Simulation summary

orthorhombic Fe3NaGe2O8 [Pmna] by r2SCAN+U => formation energy per atom -1.79 eV atom⁻¹
monoclinic FeLiNaO3 [C2/c] by r2SCAN+U => formation energy per atom -1.74 eV atom⁻¹
trigonal TlSb2AsTe2 [P-3m1] by r2SCAN+rVV10 => formation energy per atom -0.11 eV atom⁻¹
tetragonal BiEu2KO [P4/mmm] by r2SCAN => formation energy per atom -1.62 eV atom⁻¹
MnCN2 [P63/mmc] by r2SCAN => formation energy per atom -0.31 eV atom⁻¹
tetragonal CuTlO [I4/mmm] by r2SCAN => formation energy per atom -0.56 eV atom⁻¹
rhombohedral Bi2TeS2 [R3m] by r2SCAN+D4 => formation energy per atom -0.38 eV atom⁻¹
orthorhombic AuAgLa [Pnma], no spin by r2SCAN => formation energy per atom -0.64 eV atom⁻¹
orthorhombic Re3NbHf2 [Ama2] by r2SCAN => formation energy per atom -0.40 eV atom⁻¹
SrEuTe2 [R-3m] by r2SCAN => formation energy per atom -2.00 eV atom⁻¹
trigonal Cu2ZrAs2 [P-3m1] by r2SCAN => formation energy per atom -0.58 eV atom⁻¹
rhombohedral Cu2Ni7Ca3 [R-3m] by PBE => formation energy per atom -0.17 eV atom⁻¹
orthorhombic AgCs6SbTe [Imm2] by r2SCAN+rVV10 => formation energy per atom -0.59 eV atom⁻¹
cubic ordered Na1.75Li0.25O [P-43m] by r2SCAN => formation energy per atom -1.39 eV atom⁻¹
tetragonal ZnBeC2O6 [I-42d] by HSE06 => formation energy per atom -1.61 eV atom⁻¹
Mg3Ag2H2 [I4/mmm] by r2SCAN => formation energy per atom -0.14 eV atom⁻¹
trigonal Cs2CeP2O8 [P-3m1] by r2SCAN => formation energy per atom -2.78 eV atom⁻¹
monoclinic SnCs2S3 [C2/m] by r2SCAN => formation energy per atom -1.15 eV atom⁻¹
orthorhombic LaBaO2Br [Cmmm] by r2SCAN+D3 => formation energy per atom -3.19 eV atom⁻¹
trigonal PtK2F6 [P-3m1] by r2SCAN => formation energy per atom -2.38 eV atom⁻¹ [experimental value: formation enthalpy = -2055 kJ/mol (at 298 K, by solution calorimetry)]
rhombohedral V2NiBr6 [R-3] by r2SCAN+rVV10 => formation energy per atom -1.09 eV atom⁻¹
triclinic Mn2LiAsO6 [P1] by r2SCAN+U => formation energy per atom -1.89 eV atom⁻¹
rhombohedral SmTlTe2 [R-3m] by r2SCAN+rVV10 => formation energy per atom -1.25 eV atom⁻¹
trigonal UAl2O6 [P-31m] by r2SCAN+U => formation energy per atom -3.27 eV atom⁻¹